Relaxed structures from a DFT study of diamond (Fd-3m) with Ge on 0.781% of the C sites (1.4×10²¹ cm⁻³); periodic array of neutral dopants, at the undoped r2SCAN lattice

They can include metastable forms, forms that only their symmetry keeps from distorting, and reference structures, such as a clean host or a free molecule. Many lattices were held, and may come from another functional.

A doped cell (127 C and 1 Ge atoms), relaxed in r2SCAN on the undoped crystal's lattice:
128
Lattice="0 7.1195 7.1195 7.1195 0 7.1195 7.1195 7.1195 0" pbc="T T T"
C 2.225 2.227 0.445
C 4.002 4.005 0.445
C 0.427 0.481 0.481
C 5.748 5.802 0.481
C 2.225 0.445 2.227
C 0.442 2.225 2.225
C 4.005 2.225 2.225
C 2.225 4.005 2.223
C 5.785 4.005 2.227
C 4.005 5.787 2.225
C 7.564 5.785 2.231
C 5.782 7.567 2.232
C 3.114 3.115 3.115
C 4.895 4.895 3.115
C 6.674 6.675 3.118
C 8.454 8.454 3.115
C 4.002 0.445 4.005
C 2.225 2.223 4.005
C 5.785 2.227 4.005
C 0.427 3.968 3.968
C 4.007 4.005 4.005
C 7.564 4.006 4.006
C 2.261 5.802 3.968
C 5.786 5.785 4.006
C 9.343 5.785 4.006
C 4.012 7.567 4.002
C 7.564 7.563 4.006
C 5.782 9.337 4.002
C 4.895 3.115 4.895
C 3.123 4.896 4.896
C 6.675 4.895 4.895
C 4.898 6.675 4.894
C 8.454 6.674 4.895
C 6.674 8.451 4.894
C 10.234 8.454 4.895
C 8.453 10.226 4.896
C 5.748 0.481 5.802
C 4.005 2.225 5.787
C 7.564 2.231 5.785
C 2.261 3.968 5.802
C 5.786 4.006 5.785
C 9.343 4.006 5.785
Ge 0.445 5.785 5.785
C 4.011 5.785 5.785
C 7.564 5.785 5.785
C 11.118 5.785 5.785
C 2.261 7.601 5.767
C 5.786 7.563 5.785
C 9.343 7.563 5.785
C 4.005 9.344 5.782
C 7.564 9.338 5.785
C 5.748 11.088 5.767
C 6.674 3.118 6.675
C 4.898 4.894 6.675
C 8.454 4.895 6.674
C 3.123 6.673 6.673
C 6.675 6.674 6.674
C 10.231 6.675 6.675
C 4.895 8.454 6.674
C 8.455 8.451 6.675
C 11.993 8.475 6.671
C 6.676 10.226 6.673
C 10.255 10.213 6.671
C 8.583 11.886 6.803
C 5.782 2.232 7.567
C 4.012 4.002 7.567
C 7.564 4.006 7.563
C 2.261 5.767 7.601
C 5.786 5.785 7.563
C 9.343 5.785 7.563
C 4.007 7.564 7.564
C 7.564 7.563 7.563
C 11.117 7.567 7.567
C 5.785 9.342 7.564
C 9.347 9.337 7.567
C 7.582 11.088 7.601
C 8.454 3.115 8.454
C 6.674 4.894 8.451
C 10.234 4.895 8.454
C 4.895 6.674 8.454
C 8.455 6.675 8.451
C 11.993 6.671 8.475
C 3.114 8.454 8.454
C 6.675 8.454 8.454
C 10.233 8.453 8.453
C 13.797 8.475 8.475
C 4.895 10.235 8.454
C 8.451 10.213 8.475
C 12.015 10.235 8.453
C 6.676 12.015 8.463
C 10.255 12.017 8.475
C 8.453 13.793 8.463
C 5.782 4.002 9.337
C 4.005 5.782 9.344
C 7.564 5.785 9.338
C 5.785 7.564 9.342
C 9.347 7.567 9.337
C 7.567 9.344 9.344
C 11.124 9.344 9.344
C 9.347 11.122 9.352
C 8.453 4.896 10.226
C 6.676 6.673 10.226
C 10.255 6.671 10.213
C 4.895 8.454 10.235
C 8.451 8.475 10.213
C 12.015 8.453 10.235
C 6.675 10.235 10.235
C 10.233 10.235 10.235
C 13.797 10.213 10.213
C 8.455 12.014 10.238
C 11.993 12.017 10.213
C 10.234 13.794 10.235
C 5.748 5.767 11.088
C 7.582 7.601 11.088
C 9.347 9.352 11.122
C 11.117 11.122 11.122
C 8.583 6.803 11.886
C 13.665 11.886 11.886
C 6.676 8.463 12.015
C 10.255 8.475 12.017
C 8.455 10.238 12.014
C 11.993 10.213 12.017
C 10.231 12.014 12.014
C 12.005 13.793 12.015
C 8.453 8.463 13.793
C 10.234 10.235 13.794
C 12.005 12.015 13.793
C 13.665 13.922 13.922
